Calculated properties

* Mg4ScZn5 in P4/mmm, (110) surface, 4.6 Å film: PET-OMat-S (machine-learned potential) (remark: doubtful: the cells may differ in a second way, such as a distortion that only some of them made, so their differences needn't come from the stated change) E_surf 0.71 J m-2
* intermetallic TiTaMoRh in #216: PET-OMAD-S (machine-learned potential) V/N 15.4 Å3/atom
* cobalt nickel silicide (CoNiSi2) in #26: r2SCAN meta-GGA lattice parameter a 3.118 angstrom, unit-cell parameter b 5.774 angstrom, lattice constant c 5.181 angstrom, crystal density 6.188 g/cc, mean nearest-neighbor separation 2.259 angstrom, min. internuclear distance 2.245 angstrom
* AuAl in I4/mcm, Si substituting for Al, 1 in 16: HSE06 hybrid DFT ΔE_sub 0.59 eV
* CrAsTe (100) surface in #29, slab thickness = 12.6 Å: HSE12 valence band maximum below the vacuum level 5.42 eV
* hafnium tungsten titanium oxide (HfWTi2O8) in #115, N on the O site (next to 1 Ti and 2 W), doped with 3.12% nitrogen: HISS mean density of states in a window of roughly ±0.4 eV centred on EF 0.105 states/eV per atom
* intermetallic Fe4CoNi11 in #123, Cu on the Fe site (site 3 of 3), doped with 25% copper: r2SCAN meta-GGA mean density of states in a window of roughly ±0.4 eV centred on EF 0.632 states/eV per atom, electron spin polarization in an energy window around EF -55.13 %, total spin moment per cell 18.73 Bohr magnetons, maximum site-projected spin moment 3.128 Bohr magnetons
* CoCu5Sn6 in R-3, (11-20) surface, 10.6 Å film: DFT-LDA workfunction 4.62 eV
* potassium lead mercury chloride (K2PbHgCl6) in #146, Sr on the K site (site 2 of 2), 1 of 6 replaced: PET-OMat-S (machine-learned potential) ΔE_sub -1.90 eV
* CaMg2La in Fm-3m, Sc substituting for Ca, 1 in 8: SevenNet-0 (machine-learned potential) ΔE_sub 0.25 eV
* intermetallic CoIn2 in #140: DFT (PBEsol) V/N 18.3 Å3/atom; vs observed: CoIn2 (Fddd): volume 18.46 Å³/atom (diffraction)
* La2CuNiRu2Ge4 in #21: SevenNet-0 (machine-learned potential) V/N 18.7 Å3/atom
* intermetallic Fe4Pt (110) surface in #87, slab thickness = 13.8 Å: HISS mean density of states in a window of roughly ±0.2 eV centred on EF 0.267 states/eV per atom, electron spin polarization in an energy window around EF -11.07 %, maximum site-projected spin moment 3.418 Bohr magnetons
* intermetallic Ag3GaAl2 in #59, neutral Al vacancy, supercell size: 24 atoms, reference: pure elements: mBEEF (remark: doubtful: it includes the strain energy of another functional's geometry) formation energy 0.76 eV
* Si3Ge2Sn in #1, neutral Ge vacancy (next to 2 Ge and 2 Si), 48-site supercell: DFT (PBEsol) calculated HOMO-LUMO energy gap ΔEHL 0.000 eV
* intermetallic V2FeIr9 in #123, neutral Fe on the vanadium site, 48-site supercell: DFT (PBEsol) (remark: not the ground state) mean density of states in a window of roughly ±0.4 eV centred on EF 0.827 states/eV per atom, electron spin polarization in an energy window around EF 5.93 %, total spin moment per cell 16.03 Bohr magnetons, maximum site-projected spin moment 2.741 Bohr magnetons
* barium nickel silicide (BaNiSi) in #129, (101)-oriented surface, slab thickness = 11.1 Å: r2SCAN meta-GGA workfunction 3.13 eV
* ordered Cd0.2Zn0.8S in #8, neutral S vacancy (site 2 of 5), 30-site supercell: DD-RSH-CAM calculated largest gap near EF 3.146 eV, calculated HOMO-LUMO energy gap ΔEHL 3.146 eV; vs observed: Cd0.2Zn0.8S (alloy, F-43m): band gap 3.25 eV (film, 190 nm, optical absorption)
* zirconium tantalum carbide (ZrTaC2) in #59, (010)-oriented surface, slab thickness = 9.1 Å: BLYP mean density of states in a window of roughly ±0.2 eV centred on EF 0.208 states/eV per atom
* IrO2 in P42/mnm, (101) surface, 7.7 Å film: DFT (PBEsol) workfunction 5.23 eV
* lead aluminum zirconium oxide (PbAl2ZrO6) in #164, (10-10)-oriented surface, slab thickness = 6.0 Å: HSE06 hybrid DFT valence band maximum below the vacuum level 5.87 eV
* intermetallic Rh4Co in #166: r2SCAN+rVV10 net magnetization 0.53 μ_B/atom
* intermetallic Co2Cu3NiAl6 in #6: MACE-MPA-0 (machine-learned potential) G_Hill 60.20 GPa, Hill Young's modulus EH 159.9 GPa, highest zone-center phonon frequency of the computed cell 345.7 cm⁻¹, ΔE_mix vs. P2/m Co5NiAl6 and P2/m Cu5NiAl6 -16.57 meV per atom, Poisson's ratio (Voigt–Reuss–Hill average) 0.328, aggregate compressional wave velocity VP 6.305 km/s
* GeSi5C5Sn in #143, Al on the Si site (site 1 of 3), 1 of 15 replaced: HSE06 hybrid DFT (remark: doubtful: it includes the strain energy of another functional's geometry) ΔE_sub 1.34 eV
* cadmium platinum rhodium oxide (CdPtRh2O6) in #65, N on the O site (2-fold site), 1 of 24 replaced: DFT (PBEsol) mean density of states in a window of roughly ±0.4 eV centred on EF 0.570 states/eV per atom
* Ag2Hg4InGaSe8 in #6: DFT (PBEsol) ΔE_mix vs. Ama2 AgHg2InSe4 and Ama2 AgHg2GaSe4 2.558 meV per atom
* Si (010) surface in #12, 7.7 Å thick hydrogen-passivated film: r2SCAN+rVV10 valence band maximum below the vacuum level 5.56 eV
* Ca2Zn3 in P4/mbm: SevenNet-0 (machine-learned potential) (remark: doubtful: it relaxed to a cell whose proportions differ from the given one's by over 8%) G_Hill 10.80 GPa, Hill Young's modulus EH 29.44 GPa, elastic tensor component C11 42.78 GPa, elastic tensor component C12 34.37 GPa, elastic tensor component C13 32.52 GPa, elastic tensor component C33 39.58 GPa
* hafnium zinc nitride (Hf4ZnN3) in #194, Co on the Zn site, 1 of 6 replaced: r2SCAN meta-GGA ΔE_sub 1.01 eV
* Sc4P2SbAsO16 in #71: r2SCAN meta-GGA CBM effective mass 0.42 mₑ
* manganese aluminum silicide (MnAlSi) in #62, neutral Al vacancy, 24-site supercell: TASK (remark: doubtful: the moment doesn't fit the electron count, so bands are partly filled on this k-mesh) total spin moment per cell 13.22 Bohr magnetons, maximum site-projected spin moment 2.446 Bohr magnetons
* InSb5Te9 in #8, 2D sheet, thickness of 2 layers: DFT-LDA (remark: doubtful) EA 4.87 eV